DFT-PBEsol gives orthorhombic Mg<sub>6</sub>Co<sub>5</sub>Zn (space group #74) a shear modulus of elasticity of 53 GPa and a Young's modulus E of 129 GPa.
r2SCAN+U gives Cr2O3 (space group P321) a shear modulus of elasticity of 121 GPa and a Young's modulus E of 308 GPa. Experimentally, Cr2O3 (R-3c) has a shear modulus of 129 GPa and a Young's modulus of 276 GPa (probably elevated).
DFT-r2SCAN predicts that tetragonal Ba<sub>8</sub>MgCr<sub>2</sub>TiRu<sub>4</sub>O<sub>24</sub> (space group #123) has a shear modulus of elasticity of 103 GPa and a Young's modulus E of 255 GPa.
r2SCAN+rVV10 predicts that orthorhombic strontium hafnium selenide (space group #63) has a shear modulus of elasticity of 38 GPa and a Young's modulus E of 96 GPa.
DFT-r2SCAN predicts that cubic BN<sub>2</sub> (space group #205) has a shear modulus of elasticity of 204 GPa and a Young's modulus E of 507 GPa.
DFT-r2SCAN gives monoclinic P<sub>2</sub>SeS<sub>4</sub> (space group #15) a shear modulus of elasticity of 5 GPa and a Young's modulus E of 13 GPa.
DFT-r2SCAN predicts that hexagonal MgV<sub>3</sub>N<sub>4</sub> (space group #194) has a shear modulus of elasticity of 211 GPa and a Young's modulus E of 509 GPa.
r2SCAN+U gives Mn2HfV2O6 (space group Pnma) a shear modulus of elasticity of 70 GPa and a Young's modulus E of 183 GPa.